DFT results

When thallium iodide (TlI) (F-43m) (nonmagnetic calculation) is calculated with r2SCAN, the ΔH<sub>f</sub> is -0.61 eV/atom. Measurements on TlI (Cmcm) find a formation enthalpy of -123.8 kJ/mol, or -0.6416 eV/atom (298 K).
We ran PBE on Pt<sub>2</sub>PdMn<sub>2</sub> (I4mm) and found that its ΔH<sub>f</sub> is -0.37 eV/atom.
When Zn3PBr3 (Pm) is calculated with r2SCAN+rVV10, the ΔH<sub>f</sub> is -0.76 eV/atom.
We ran r2SCAN+rVV10 on Tl2AgFeF6 (Fm-3m) and found that its ΔH<sub>f</sub> is -2.12 eV/atom.
When YRuCdH6 (R3m) is calculated with r2SCAN, the ΔH<sub>f</sub> is -0.32 eV/atom.
We ran HSEsol on silver iodide (AgI) (P3m1) and found that its ΔH<sub>f</sub> is -0.33 eV/atom. As measured, AgI (P63mc) has a formation enthalpy of -62 kJ/mol (at 298 K, from a thermochemical table).
When Pd<sub>2</sub>NiF<sub>6</sub> (P4<sub>2</sub>/mnm) is calculated with r2SCAN, the ΔH<sub>f</sub> is -1.68 eV/atom.
We ran r2SCAN on Hg<sub>2</sub>BaAs<sub>2</sub> (P-3m1) and found that its ΔH<sub>f</sub> is -0.56 eV/atom.